Calculated properties

MACE-MPA-0 (machine-learned potential) predicts that B3 Nb1 Ta1 (space group Amm2) has an average volume per atom of 10 Å^3/atom.
PBEsol predicts that Ge1 Pd1 Si1 (space group Pnma) has an average volume per atom of 16 Å^3/atom.
mBEEF gives F6 Mo1 Ra1 (space group R-3m) (remark: doubtful: the run may have ended in a false, metastable or unconverged electronic or spin state) a calculated bandgap of 0.0 eV.
Experiment gives unstrained Bi1 N2 U2 (I4/mmm) a volume of 19.37 Å³/atom (diffraction). MACE-MPA-0 (machine-learned potential) predicts that Bi1 N2 U2 (space group I4/mmm) ((001) in-plane biaxial strain of +1.6%) has an average volume per atom of 19 Å^3/atom.
SevenNet-0 (machine-learned potential) gives Co9 Cu5 (space group Amm2) a bulk elastic modulus of 168 GPa.
r²SCAN+rVV10 gives Nb1 O8 Ta1 V2 (space group Cmm2) (ferromagnetic) a largest atomic spin magnetic moment of 1.809 Bohr magnetons.
vdW-DF2 gives 1T-titanium(IV) telluride (space group P-3m1) (under uniaxial strain of +1% in the [11-20] direction) an electronic density of states near the Fermi level (within about 0.2 eV) of 0.573 states/eV per atom, a mean carrier speed at the Fermi energy of 2.413 10⁵ m/s, a strain energy of 0.475 meV per atom and a uniaxial stress σ (positive in tension) of 0.521 GPa.
rVV10 gives Hf1 Mo1 Se8 Ti2 (space group Cm) an electronic density of states near the Fermi level (within about 0.4 eV) of 0.550 states/eV per atom.
PBEsol gives Al1 Mg1 Pt2 (space group P4/mmm) (under uniaxial strain of +1% in the [001] direction) an electronic density of states near the Fermi level (within about 0.2 eV) of 0.263 states/eV per atom, a mean carrier speed at the Fermi energy of 8.037 10⁵ m/s, a strain energy of 0.524 meV per atom and a uniaxial stress σ (positive in tension) of 1.323 GPa.
mBJ gives germanium(IV) fluoride (GeF4) (space group I-43m) (at p = 3 GPa) a calculated minimum direct band gap of 9.522 eV.
Experimentally, unstrained NbF4 (tetragonal, I4/mmm) has a = 4.082, c = 8.161 Å and a density of 4.13 g/cm³ (X-ray density). r²SCAN+D3(BJ) predicts that NbF4 (space group I4/mmm) (+3% biaxial strain in the (001) plane) has an a-axis length of 4.197 Å, a c of 7.888 Å, a crystal density of 4.037 g/cm^3, a mean distance to the closest neighbouring atom of 1.960 Å, a shortest Nb nearest-neighbour distance of 1.867 Å and a maximum first-shell bond length around niobium of 2.098 Å.
r²SCAN gives Ca1 In8 Y3 (space group R3m) a crystal density of 6.659 g/cm^3, a mean distance to the closest neighbouring atom of 3.157 Å, an a-axis length of 6.011 Å, a c of 29.30 Å and a mean distance d_avg of the 6 nearest atoms from the In site of 3.000 Å.
SOGGA predicts that In3Al2P2Sb3 (space group R3m) (+1.2% uniaxial strain along [1-100]) has a strain energy of 0.673 meV per atom and a uniaxial stress σ (positive in tension) of 0.756 GPa.
LDA predicts that trinickel silicide (Ni3Si) (space group Fm-3m) (cell parameters taken from Fe3Si) has an electronic density of states near the Fermi level (within about 0.2 eV) of 0.705 states/eV per atom, a mean carrier speed at the Fermi energy of 4.356 10⁵ m/s and a largest atomic spin magnetic moment of 0.000 Bohr magnetons.
r²SCAN predicts that Mg3Cd2HgSe6 (space group P3m1) (at 2 GPa) has a calculated bandgap of 1.2 eV.
EAM (force field) predicts that Co4 Cu1 Pd1 (space group P-6) (under uniaxial strain of -0.8% in the [11-20] direction) has a strain energy of 0.332 meV per atom and a uniaxial stress σ (positive in tension) of -1.112 GPa.
MACE-MPA-0+D3(BJ) (machine-learned potential) gives HgAlInSe2Te2 (space group C2) a Voigt–Reuss–Hill shear modulus of 16.23 GPa, a VRH Young's modulus of 41.79 GPa, a Poisson's ratio from the Hill-averaged bulk and shear moduli of 0.288, a polycrystalline longitudinal elastic wave velocity vl of 3.037 km/s, a polycrystalline transverse sound velocity of 1.658 km/s and a Debye temperature (elastic) of 176.5 K.
SevenNet-l3i5+D3(BJ) (machine-learned potential) predicts that As4 Cd1 Ge2 Mg1 (space group C2) (C2-type ordering) has an E_f of -0.1 eV/atom.
MACE-MPA-0 (machine-learned potential) predicts that PbSiTeO6 (space group P-6c2) has a Voigt–Reuss–Hill shear modulus of 47.52 GPa, a VRH Young's modulus of 123.6 GPa, a second-order elastic constant C11 of 235.9 GPa, a second-order elastic constant C12 of 102.7 GPa, a second-order elastic constant C13 of 43.89 GPa and a second-order elastic constant C33 of 134.8 GPa.
PBEsol+DMFT predicts that Fe1 Ru1 Zn4 (space group Pmmm) has a largest local d moment surviving at long times in the paramagnet of 1.801 Bohr magnetons, a maximum short-time (τ = 0) d-shell moment of 2.250 Bohr magnetons and a quasiparticle mass enhancement of 3.445.
HSE06 gives Mg1 Sr2 Te3 (space group P-3m1) (P3m1 chemical order, 17% hetero-pairs) a calculated bandgap of 1.9 eV.
HSE06+D3 predicts that disilicon hexabromide (SiBr3) (space group R-3) (cell parameters taken from SiI3) has a calculated minimum direct band gap of 5.342 eV, a Voigt–Reuss–Hill shear modulus of 0.58 GPa, a VRH Young's modulus of 1.40 GPa, a second-order elastic constant C11 of 1.64 GPa, a second-order elastic constant C12 of 0.44 GPa and a second-order elastic constant C13 of 0.23 GPa.
As measured, unstrained CuAlS2 (I-42d) has an electron mass of 0.12 m_e (single crystal, exciton reflectivity analysis). r²SCAN predicts that chalcopyrite CuAlS2 (space group I-42d) (-0.5% biaxial strain in the (001) plane) has a conduction-band effective mass of 0.30 m0.
PBEsol predicts that Pb1 Rh4 Sc2 Zn1 (space group R-3m) has a bulk elastic modulus of 169 GPa.